DFT results

According to PET-OMAD-S (machine-learned potential), Cu2MgSiTe4 (I-42m, #121) (remark: without LO-TO splitting) has a highest phonon wavenumber at q = 0 (without LO–TO splitting) of 351 1/cm. According to MACE-MPA-0 (machine-learned potential), ScNbSe4 (C2/m) has a softest optical mode frequency at q = 0 (negative if unstable) of -27.09 1/cm. According to HSE, Pt3HfMg2 (P4/mmm, #123) has a theoretical band gap Eg of 0.00 eV. According to PET-OMAD-S (machine-learned potential), IrNaS2 (R-3m, #166) has a K0 of 76 GPa. At the BEEF-vdW level, TlAlK2Te4 (I-42m, #121) shows a polycrystalline longitudinal sound velocity of 2.537 km s⁻¹, a transverse sound velocity vt of the polycrystalline aggregate of 1.441 km s⁻¹ and an elastic-constant Debye temperature TD of 144.2 K. According to HSE, AlNb2 (I4/mcm, #140) has a ΔEf of -0.24 eV/atom. According to optB88-vdW, Fe2YMg2 (I4/mmm, #139) has a mean density of states in a window of roughly ±0.2 eV centred on EF of 0.639 states/eV per atom, a near-EF spin polarization of -22.46 % and a maximum site-projected spin moment of 1.838 Bohr magnetons. According to r²SCAN, Pb6HgS6Se (R3m) has a reciprocal of the direction-averaged inverse hole effective mass of 0.689 m₀. As measured, BaCO3 (aragonite type, Pnma) has a refractive index of 1.62 (average over the principal directions). At the HSE06+BSE level, BaCO3 (Ama2) shows a lowest direct exciton binding energy of 2.320 eV and a n_BSE(589 nm) of 1.729. According to MACE-MPA-0 (machine-learned potential), Bi2CaO6 (P-31m, #162) (+0.5% (0001) biaxial strain) (remark: without LO-TO splitting) has a highest phonon wavenumber at q = 0 (without LO–TO splitting) of 564 1/cm. At the r²SCAN level, CuFeC5N6O (I4mm, #107) ((001) in-plane biaxial strain of +2.4%, no out-of-plane cell relaxation) (remark: without LO-TO splitting) shows a highest phonon wavenumber at q = 0 (without LO–TO splitting) of 2245 1/cm. According to r²SCAN, LaCo2B2 (I4/mmm) (at 3 GPa) has a mean density of states in a window of roughly ±0.2 eV centred on EF of 0.402 states/eV per atom, an intraband plasma frequency ωp (isotropic average) of 3.900 eV, a basal-plane Drude plasma energy ħω_p of 3.612 eV, a free-carrier plasma energy in the c direction of 4.420 eV, a directionally averaged resistivity–mean free path product of 14.42 10⁻¹⁶ Ω m² and a basal-plane ρλ of 16.50 10⁻¹⁶ Ω m². Measurements on TlBr (Fm-3m) find a = 6.56 Å (film). Measurements on TlBr (cubic, Pm-3m) find a density of 7.5 g/cm³. At the r²SCAN level, rock salt thallium monobromide (Fm-3m, #225) shows an a-axis lattice constant of 6.686 Å, a density of 6.319 g/cm3, an average nearest-neighbour interatomic distance of 3.343 Å and an avg. distance from Tl to its 6 NNs of 3.343 Å. According to rigid-ion Morse (force field), Ba3Sr4O7 (Immm) (-1.2% uniaxial strain along [001]) has an energy difference ΔE with respect to the unstrained lattice of 0.617 meV/atom and an axial stress under uniaxial loading (tensile positive) of -0.877 GPa. Experimentally, NiGe (Pnma) has a volume of 13.40 Å³/atom (diffraction). At the HSE level, nickel monogermanide (I4_1/amd, #141) shows a cell volume per atom of 12.7 Å3/atom. At the AM05 level, PdTi2Sb3 (P-4m2, #115) shows a ΔEf of -0.46 eV/atom. According to r²SCAN, Ir4P4Te3S (R3) (-3% biaxial strain in the (0001) plane) (remark: without LO-TO splitting) has a highest phonon wavenumber at q = 0 (without LO–TO splitting) of 426 1/cm. According to HSE, YGaAl3N5 (Imm2) (+1% biaxial strain in the (100) plane) has a theoretical band gap Eg of 3.15 eV. At the r2SCAN+SOC level, L12 AlPt3 (-2.25% axial strain in the [111] direction) shows a mean density of states in a window of roughly ±0.2 eV centred on EF of 0.598 states/eV per atom, a mean Fermi velocity ⟨vF⟩ of 3.711 10⁵ m/s, an energy difference ΔE with respect to the unstrained lattice of 7.591 meV/atom and an axial stress under uniaxial loading (tensile positive) of -7.474 GPa. According to r²SCAN, hafnium germanate (I-4m2, #119) has a max. Γ phonon freq. (computed cell) of 860.0 1/cm. According to rVV10, Pt2Hf2Se7Te (P3m1, #156) has a cell volume per atom of 24.7 Å3/atom. According to r²SCAN, dipotassium tetrafluorozincate (I4/mmm, #139) has a ΔEf of -2.89 eV/atom. At the GGA-PBEsol level, AuSrSi (P6_3/mmc, #194) shows a softest optical mode frequency at q = 0 (negative if unstable) of 53.51 1/cm. According to PET-MAD-S 1.6 (machine-learned potential), PtPdW (Cmcm, #63) ((100) in-plane biaxial strain of +3.6%, no out-of-plane cell relaxation) (remark: without LO-TO splitting) has a highest phonon wavenumber at q = 0 (without LO–TO splitting) of 200 1/cm.